We ran DFT (r2SCAN) on Au2 Ca1 O4 (space group I4$_1$/a, #88) and found that its density is 9.046 g/cm³, its mean distance to the nearest neighbour is 2.077 Å, its lattice constant a is 6.021 Å, its lattice constant c is 10.09 Å and its mean distance from the Ca site to its 8 nearest neighbours is 2.505 Å. In experiments on Au2 Ca1 O4 (I41/a), a = 5.987, c = 10.043 Å (single crystal, single-crystal structure refinement).